| Crystal | Space group | System | Theory | Remark | Result | experimental value |
|---|---|---|---|---|---|---|
| Br-covered Mo(100) at a coverage of 1.3 Br atoms/nm², starting from the clean surface | - | simulation cell with a 0.79 nm² cross-section parallel to the surface | RPBE//r²SCAN+rVV10 | a rebuilt layer, which a real surface needn't reach; r2SCAN+rVV10 missed its lab check on level shifts; r2SCAN+rVV10's magnetism here may be an artefact | work function Φ 3.89 eV; work function change upon surface modification -0.02 eV | - |
| AlH(CH₃)₂* → Al(CH₃)₂* + H* elementary reaction on Al-terminated RuAl ((100) facet) with 3.1 cyclopentadienyl groups per nm² preadsorbed | - | 1.61 nm² of surface per periodic cell | harmonic transition-state theory on rev-vdW-DF2 | this method missed its lab check on clean surfaces' barriers; any barrier to entering the layer is left out | decadic logarithm of the reactive sticking coefficient at 300 °C in the absence of blocking by the layer -6.2 | - |
| baddeleyite (ZrO₂) | - | tantalum–lanthanum complex (TaZr–LaZr), charge -1, spin 1/2, about C1 symmetry, nucleus: Zr with 7 O at 2.02 to 2.29 Å, 3.96 Å from the atom with the most spin | hybrid DFT (HSE06) | - | Voronoi spin population of the atom 0.024 electrons; s contribution to the site's PAW-sphere spin magnetisation 0.002 electrons; d-projected spin magnetization within the atom's PAW sphere 0.018 electrons | - |
| clean Si(111) 2×2 surface with Si adatoms | - | reaction Si2Cl6(g) → Si2Cl5* + Cl* (dissociative adsorption; Si2Cl5 goes to the Si rest atom and Cl to the Si adatom) at an adatom and the nearest rest atom (bare Si and bare Si), cell cross-section 1.54 nm² parallel to the surface | rev-vdW-DF2//r²SCAN+rVV10 | r2SCAN+rVV10 missed its lab check on barriers | forward reaction barrier from the adsorbed state 0.17 eV; ETS relative to separated reactants -0.35 eV; reverse reaction barrier 1.95 eV; overall activation energy, largest rise from any state to a later one 0.17 eV | - |
| amorphous gallium zinc oxide with an atomic Ga:Zn ratio of 2:1 | - | Ga atom (neighbours O at 1.82, 1.85 and 1.88 Å; nearest metal Ga at 2.91 Å; 1.63 Å from the defect) with the most spin in its sphere at an O vacancy (charge +1; the missing O was bonded to 3 Ga; nearest metals Ga at 1.6 Å, Ga at 2.1 Å, Ga at 2.2 Å, Ga at 3.1 Å and Zn at 3.3 Å) | HSE06 on r²SCAN geometries | a learned potential made the glass; this form is never the stable one in HSE06 | atomic s spin population ρs in the PAW sphere 0.117 electrons; l = 1 projected spin population in the atom's PAW augmentation sphere 0.126 electrons; d spin density integrated over the atom's PAW sphere 0.007 electrons | - |
| second transition state in the aqueous cleavage of the Si-C bond of SiF3-CH2Si(OH)3 (a cluster model of SiC or SiCO) by acid hydrolysis with H3O⁺ | - | 3 further explicit waters, etchant at 1 mol/L, associative path; at this point: Si-C breaks and H transfer | ωB97M-V/SMD//B3LYP-D4 | - | Wiberg bond index of the Si–C bond to the leaving group 0.44; IAO net charge q(Si) of the central atom 2.00 e; leaving-carbon IAO charge -1.14 e | - |
| amorphous indium gallium oxide with an atomic In:Ga ratio of 2:1 | - | O atom (of a hydroxyl; neighbours Ga at 1.98 Å (which has 5 O), In at 2.11 Å (6 O), In at 2.22 Å (6 O); H at 1.004 and 2.26 Å; 1.0 Å from the defect) at two interstitial H from a split H2 (charge 0; as one H on metal and a hydroxyl; the metals nearest to either H are In at 1.7 Å, Ga at 2.5 Å, In at 2.7 Å, In at 2.8 Å and In at 3.0 Å) | HSE06 on r²SCAN geometries | such values missed their lab check; a learned potential made the glass | ¹⁷O C_Q -4.66 MHz; EFG tensor asymmetry 0.27 | - |
| outward O diffusion at TaSi₂(101̄2) (Si-terminated) | - | least tightly bound of 10 adsorbed O per cell (9.8 per nm²), returning to its most stable surface site from its most stable site up to 2.15 Å below, with the others kept on the surface | BEEF-vdW + harmonic transition-state theory on rescaled rev-vdW-DF2 geometries and vibrations | not checked against measurements; a whole plane shifted sideways, so it may depend on the slab's size | lg(k/s⁻¹) at 200 °C -13.2; lg(k/s⁻¹) at 300 °C -8.7; lg(k/s⁻¹) at 400 °C -5.4 | - |
| HfO2 | Pca21 | vacancy of Hf next to interstitial H, charge -1, C1 symmetry, local vibrational mode: the 3rd highest of 3, mainly a stretch of O-O | DFT (r2SCAN) | its lab check passed, but had no case like this | harmonic wavenumber 852 cm^-1; harmonic frequency ω with the defect oxygen atom labeled as ¹⁸O instead of ¹⁶O 826 cm^-1; harmonic vibrational frequency with one ¹⁶O atom 1.49 Å from the defect's O replaced by ¹⁸O 830 cm^-1 | - |
| TaCl* → Ta* + Cl* step on Al-terminated Al₃Ta(110) carrying a preadsorbed aluminum density of 17.2 per nm² | - | 1.4 nm² of surface per periodic cell | r²SCAN+rVV10//rev-vdW-DF2 | this method puts whole depositions too far uphill; the surface itself rearranges; an adsorbed state may be short-lived | reaction energy with each species adsorbed separately 1.51 eV | - |
| C vacancy near the interface of nitridated SiO₂ with the polar faces of 4H-SiC | - | 1.3 Å into the 4H-SiC from interface 1, the Si face, (0001), of 4H-SiC against nitrided SiO2, at a site bonded to 4 Si, Fermi level at the VBM of 4H-SiC, against graphite | hybrid DFT (HSE06) | one site in one model; not checked against measurements | formation energy (q = 0) 4.12 eV; formation energy (q = -1) 6.93 eV; formation energy (q = -2) 10.05 eV | - |
| reaction Mo(CH3NCH2)(N(CH3)2)3* → Mo(N(CH3)2)3* + CH3NCH2* on Mo/Si-terminated tetragonal MoSi2(110) | - | - | harmonic transition-state theory on RPBE//rev-vdW-DF2 | - | log₁₀ of the forward rate constant kf (s⁻¹) at 200 °C 6.1; log₁₀ of the forward rate constant kf (s⁻¹) at 300 °C 7.4; log₁₀ of the forward rate constant kf (s⁻¹) at 400 °C 8.4; log10 of the reverse rate constant in s⁻¹ at 300 °C, per site at unit coverages -5.2 | - |
| OsAl | Pm3̄m | - | optB86b-vdW on r²SCAN geometries | - | formation energy -0.4 eV per atom | formation enthalpy = -77 kJ/mol (powder, direct synthesis calorimetry) |
| OH-terminated α-cristobalite SiO₂(101) bearing 4.9 single Si–OH groups per square nanometer | - | C atom (in C8H24GeO2SbSi2; bonded to 3 H and O; one of 2 alike) of the adsorbed product of the step O-Ge(OMe)3* + Sb(SiMe3)3 → O-Ge(OMe)2(Sb(SiMe3)2)* + SiMe3(OMe) (earlier: Ge(OMe)4 binds at O-H and loses OMe as MeOH), surface coverage 0.61 nm⁻² | r²SCAN+rVV10 | the product may have lower forms | minimum C–H bond length 1.09 Å; length of the longest carbon–hydrogen bond 1.10 Å; C-O bond distance 1.43 Å; height z (z = 0 at the top heavy atom of the adsorbate-free surface) 1.3 Å | - |
| the gas-phase oxidative addition Ir(EtCp)(CO) + SiH2Cl2 → Ir(SiH2Cl)(EtCp)Cl(CO) | - | - | ωB97X-D3(BJ) | - | reaction entropy ΔSr (298 K, 1 bar) -200.1 J/(mol K); ΔZPVE from reactants to products 7.6 kJ mol⁻¹ | - |
| α-Al₂O₃ | - | yttrium–nitrogen complex (YAl–NO), charge +1, C1 symmetry, atom: the defect's N, with 1 O, 3 Al and 1 Y as neighbours | DFT (r2SCAN) | - | highest local vibrational mode (LVM) frequency with only this atom allowed to move 740 cm^-1; Einstein-oscillator wavenumber ν̃_E for one atom vibrating along its second-stiffest axis in an otherwise rigid lattice 722 cm^-1; Einstein wavenumber along the softest principal axis (all other atoms fixed) 642 cm^-1 | - |
| bare Rh(111) | - | surface Rh atom (bonded to 9 Rh, and to Al of the adsorbate; level with the adsorbate-free surface's top heavy atom; one of 3 alike) beside the adsorbed product of the step AlMe2* → AlMe* + Me* (earlier: AlMe3 monomer dissociates at its bond to Me), coverage 1.01 per nm² | r²SCAN+rVV10 | the product may have lower forms | shortest Rh–Rh bond 2.62 Å; upper end of the Rh–Rh bond-length range 2.74 Å; Rh(surface)-Al(adsorbate) bond distance 2.44 Å | - |
| the gas-phase protolysis Sc(acac)3 + HI → Sc(acac)2I + Hacac | - | Hacac: acetylacetone (enol), acac: acetylacetonate | r²SCAN-D4//ωB97X-D3(BJ) | the same calculation in ωB97M-V missed its lab check on activation energies | enthalpy change at 298 K from the separated reactants to the singlet activated complex of step 2 of 2 -5.1 kJ mol⁻¹ | - |
| Ge(110):H (1 H per top Ge) | - | etch step (*Ge)(*GeH)2Ge(OCH3) + HCl(g) → (*Ge)(*GeH)GeCl(OCH3) + *GeH2 (HCl breaking the Ge-Ge chain bond), computational cell spanning 1.36 nm² in the surface plane | r²SCAN+rVV10 | - | Ge-Cl distance at the transition state (a bond that the reaction forms) 2.80 Å; Ge-H distance at the transition state (a bond that the reaction forms) 1.69 Å; chlorine–hydrogen separation in the transition state for the bond that breaks 1.95 Å; scissile Ge–Ge bond length in the transition-state geometry 2.98 Å; lower bound for the imaginary wavenumber at the transition state 358 cm^-1 | - |
| Si vacancy near the interface of SiO2 on Si(001) under 1.5% biaxial tension | - | 2.1 Å into Si from interface 1, 4-fold Si-coordinated site | DFT (r2SCAN) | one site in one model; a lower electronic state wasn't relaxed; the defect moves or rebonds away from this site; includes a wider rearrangement of the stack; its rebonding leaves an atom further out short of a bond; the same calculation in HSE06 missed its lab check | U_eff (q = -1) 0.70 eV | - |
| bare rutile TiO2(110) | - | ordered monolayer of the carboxylic acid C19H38O2 (R-COOH → RCOO* + H*, R = octadecyl, H* on a surface anion), 3.49 molecules per nm², 2 per cell | rev-vdW-DF2 | this kind of calculation missed its lab check; sensitive to the slab's thickness; such tilts were far too large | avg. tail tilt vs. surface normal 52 ° | - |
| C substituting for O close to the interface between amorphous Al₂O₃ and bixbyite In₂O₃(001) | - | at a depth of 2.5 Å from interface 1 in bixbyite In₂O₃ | HISS | one site in one model; a metastable level in HSE06; includes a wider rearrangement of the stack; the same calculation in HSE06 missed its lab check | +3/+2 transition level above the VBM of bixbyite In₂O₃ 1.41 eV | - |
| GaN(101̄0) slab with a single H adsorbed on every top-layer N and a single NH₂ on every top-layer Ga | - | band of the symmetric N-H stretch of weakly hydrogen-bonded NH2 bonded to Ga (2 modes per cell) at the reacting site before the step N-H* + SiMe3(NMe2) → N-SiMe3* + HNMe2, cell covering 1.0 square nanometres | DFT-PBEsol | not checked against measurements; rough, from few k-points | integrated IR absorption intensity per cell, summed over both in-plane polarisations 360 km/mol | - |
| Ni (100) surface, no adsorbates | - | etch step CH3F(g) → CH3 (on 2 Ni) + F (on 2 Ni) (CH3F breaking its C-F bond), simulation cell with a 0.96 nm² cross-section parallel to the surface | transition-state theory on rev-vdW-DF2//r²SCAN+rVV10 | not checked against measurements; a lower path may exist | base-10 logarithm of the forward rate per unoccupied site in s⁻¹, from the gas at 1 Torr, 25 °C -10.0; base-10 logarithm of the forward rate per unoccupied site in s⁻¹, from the gas at 1 Torr, 250 °C -4.1; base-10 logarithm of the forward rate per unoccupied site in s⁻¹, from the gas at 1 Torr, 600 °C -0.7; lg(k/s⁻¹) at 25 °C, reactant already adsorbed -2.9; lg(k/s⁻¹) at 250 °C, reactant already adsorbed 3.9 | - |
| α-In₂Se₃-type monolayer of AlGaSe₂Te with Se-Al-Te-Ga-Se stacking from the bottom | - | energy zero: polar form, fourfold metal down, structure: AbCaB, sixfold metals, middle anion centred, lattice of the polar form | r²SCAN+rVV10 | not checked against measurements; rough, as the gap is nearly or fully closed; the gap closes away from the polar form, so it's sensitive to the k-mesh; the polar form is unstable | total energy referenced to the polar state -30.88 meV per 5-atom cell | - |
| Ru | P63/mmc | ordered alloy with Pt on 1 of 16 Ru sites, neutral Ru15Pt cell of symmetry P-6m2, in tension along [0001], other stresses relaxed | DFT (r2SCAN) | - | interatomic distance for the most elongated Ru–Ru neighbor pair under 0% tensile strain 2.642 Å; interatomic distance for the most elongated Ru–Ru neighbor pair under 1% tensile strain 2.656 Å; interatomic distance for the most elongated Ru–Ru neighbor pair under 2.5% tensile strain 2.677 Å; interatomic distance for the most elongated Ru–Ru neighbor pair under 5% tensile strain 2.713 Å; interatomic distance for the most elongated Ru–Ru neighbor pair under 7.5% tensile strain 2.753 Å; interatomic distance for the most elongated Ru–Ru neighbor pair under 8.8% tensile strain 2.805 Å | - |
| NbSi2 | P6222 | Cu migration by the vacancy mechanism, on Nb's site, paired with a vacancy of Nb | optB86b-vdW on r²SCAN geometries | the same calculation in r2SCAN missed its lab check; an upper bound | extrinsic diffusion activation energy (fixed vacancy concentration) 4.17 eV | - |
| bare (0001) face of beta-Si₃N₄ | - | F atom (bonded to C, and to Si of the surface) of intact adsorbed hexafluorobutadiene, surface coverage 0.67 nm⁻² | r²SCAN ΔSCF on r²SCAN+rVV10 geometries | its lab check passed, but had no case like this; the surface is metastable, as it has a lower form; at best metastable, as a reacted form is lower; less sure, as electrons probably drifted into a level that the hole pulls down | binding energy Eb of the fluorine 1s level with respect to the vacuum level of the surface without adsorbates (calibrated to one measured line) 695.32 eV | - |
| hexagonal BN | - | vacancy–aluminum complex (VN–AlB), at the measured lattice, charge +1, atom: N with 2 B at 1.40 to 1.43 Å and 1 Al at 1.77 Å, 1.8 Å from the defect | DFT (r2SCAN) | the vacancy's electrons may be shared out unevenly | ground-state partial charge on nitrogen from Bader analysis -2.24 e; defect-induced change in the Bader charge on nitrogen -0.02 e | - |
| β-Ga₂O₃ | C2/m | oxygen–hydrogen complex (Oᵢ–Hᵢ), total spin moment of 1 μB in the 0 charge state and 0 μB in the -1 charge state, with a metastable structure in the -1 charge state | DD-r²SCAN | one charge is never the lowest (negative U) | (0/-1) CTL above the VBM 3.21 eV; (0/-1) CTL below the CBM 2.33 eV | - |
| bare AlN(10-10) | - | ordered monolayer of the amine C4H11N (R-NH2 → RNH2*, R = butyl), 4.32 molecules per nm², 2 per cell | r²SCAN+rVV10 on rev-vdW-DF2 geometries | not checked against measurements; protons moved, so the layer isn't quite the equation's product | energy of reaction per attached molecule starting from the unfunctionalised substrate and the gas (negative if downhill) -2.85 eV | - |
| I41/amd TiO₂ (anatase) as a freestanding (101) slab 6 cation layers thick | - | 2×1 in-plane supercell, bare slab, 1 Ba replacing Ti plus 1 O vacancy in a 39 Å² cell, dopants in the film's middle layers | LDA on r²SCAN+rVV10 geometries | not checked against measurements | solution energy (taking up rock-salt BaO and giving off rutile TiO2) 0.961 eV per Ba; doping-induced change in vacuum-level offset (absolute value) 0.38 eV | - |